KSb in P21/c (on the r2SCAN+rVV10 structure) was studied in PBE0, where its computed least direct gap equals 1.88 eV. Experimentally, it has a band gap of 0.9 eV.
Cs2AgSbCl6 double perovskite in Fm-3m (on the r2SCAN+rVV10 structure) was studied in HSE06, where its computed least direct gap equals 3.26 eV.
Within PBE0, Ir<sub>2</sub>S<sub>3</sub> in Pbcn, orthorhombic is found to have a computed least direct gap of 2.53 eV.
Rb4Ge(P2Se6)2 in Pca21 was studied in r2SCANh, where its computed least direct gap equals 2.43 eV.
kesterite Cu2ZnGeS4 in I-4 was studied in vdW-DF-cx, where its computed least direct gap equals 0.63 eV. In the lab, Cu2ZnGeS4 (I-4) shows a band gap of 2.25 eV (single crystal, spectroscopic ellipsometry at room temperature).
NaInO<sub>2</sub> in R-3m, rhombohedral was studied in revTPSS, where its computed least direct gap equals 2.14 eV. Measurements on it find a band gap of 3.9 eV (powder).
Within G₀W₀@r2SCAN, plus r2SCAN's shift by spin-orbit coupling, NaCl-type KI (structure from r2SCAN with the rVV10 vdW correction) is found to have a computed least direct gap of 6.27 eV. When KI (Fm-3m) is measured, the band gap is 6.3 eV.
stannite-type Cu<sub>2</sub>CdSnSe<sub>4</sub> (r2SCAN-optimized structure) was studied in HISS, where its computed least direct gap equals 1.00 eV. Measurements on it find a band gap of 0.89 eV.
Ba<sub>3</sub>Cr<sub>2</sub>O<sub>8</sub> in R-3m, rhombohedral was studied in HSE06, where its computed least direct gap equals 2.19 eV.
Within vdW-DF2, corundum-type Mg4Ta2O9 in P-3c1 is found to have a computed least direct gap of 4.12 eV.
Na<sub>2</sub>ZnGe<sub>2</sub>Se<sub>6</sub> in I4/mcm, tetragonal (structure from r2SCAN with the rVV10 vdW correction) was studied in G₀W₀@HSE06, where its computed least direct gap equals 3.17 eV.
Within r2SCAN, CaZn2N2 in P-3m1 is found to have a computed least direct gap of 1.11 eV. In the lab, CaZn2N2 (P-3m1) shows a band gap of 1.9 eV (crystalline CaZn2N2, powder, 300 K, optical absorption).
Within evGW0, Ba<sub>2</sub>YGaTe<sub>5</sub> in Cmc2<sub>1</sub>, orthorhombic (structure from r2SCAN with the rVV10 vdW correction) is found to have a computed least direct gap of 1.60 eV. Experiment gives it a band gap of 1.08 eV (powder, diffuse reflectance).
BiSbTeSe<sub>2</sub> in R3m, rhombohedral was studied in r2SCAN0, where its computed least direct gap equals 1.53 eV. Measurements on BiSbTeSe2 (alloy, R-3m) find a band gap of 0.16 eV (300 K, onset of infrared transmittance).
Within HSE06, corrected for spin-orbit coupling, Hg<sub>7</sub>InS<sub>6</sub>Cl<sub>5</sub> in P-1, triclinic is found to have a computed least direct gap of 2.59 eV.
Within B3LYP, BaHgS<sub>2</sub> in Pmc2<sub>1</sub>, orthorhombic is found to have a computed least direct gap of 2.35 eV.
Within LAK, Os<sub>2</sub>Si<sub>3</sub> in Pbcn, orthorhombic is found to have a computed least direct gap of 1.00 eV. Experiment gives it a band gap of 2.3 eV (direct, approximate).
Within G₀W₀@HSE06, RbBa<sub>2</sub>P<sub>5</sub>O<sub>15</sub> in Pc, monoclinic (r2SCAN-optimized structure) is found to have a computed least direct gap of 9.24 eV.
zinc-blende BeS was studied in r2SCAN-L, where its computed least direct gap equals 5.96 eV.
Within LAK, CoFe<sub>2</sub>O<sub>4</sub> in Imma, orthorhombic is found to have a computed least direct gap of 0.37 eV.
Within BLYP, Pb<sub>2</sub>O<sub>3</sub> in P2<sub>1</sub>/c, monoclinic is found to have a computed least direct gap of 1.05 eV.
BaZnOS in Cmcm (on the r2SCAN structure) was studied in HSE06, where its computed least direct gap equals 3.69 eV.
cubic EuTiO<sub>3</sub> was studied in r2SCANh, where its computed least direct gap equals 0.21 eV.
Within r2SCANh, AlN in F-43m, cubic is found to have a computed least direct gap of 5.64 eV. Experimentally, AlN (F-43m) has a smallest direct gap of 5.93 eV (film, spectroscopic ellipsometry).